PBEsol run on Zn2SnSiO6 (space group R3), +2.4% (0001) biaxial strain finished: average volume per atom = 10.5 Å³/atom
PBE run on WTiO4 (space group P21/c), -2% uniaxial strain along [100] finished: D(E) averaged from about 0.4 eV below to about 0.4 eV above EF = 0.557 states/eV per atom, total energy per atom referenced to zero strain = 3.326 meV per atom, uniaxial stress σ (positive in tension) = -4.029 GPa
LDA run on C (space group Fd-3m) finished: average volume per atom = 5.5 Å³/atom; vs measured: volume = 5.67 Å³/atom (323 K, diffraction)
PET-OMat-S (machine-learned potential) run on ZnIrP2 (space group R3m) finished: min. optical phonon freq. at Γ (imag. as negative) = 49.49 cm-1
PET-OMAD-S+D3(BJ) (machine-learned potential) run on W2Mo2S7Se (space group Pm) finished: B0 = 79 GPa
SCAN run on WC-type WN (remark: doubtful: it includes the strain energy of another functional's geometry) finished: energy relative to wurtzite = -22.64 meV per atom
HSE06 run on CdS (space group P6_3/mmc) finished: calculated band-gap energy = 1.79 eV; vs measured: CdS (P63mc): band gap = 2.58 eV (at 1.3 K)
GFN1-xTB (tight binding) run on GaN (space group P63/mmc) finished: average volume per atom = 11.3 Å³/atom; vs measured: GaN (P63mc): volume = 11.52 Å³/atom (diffraction)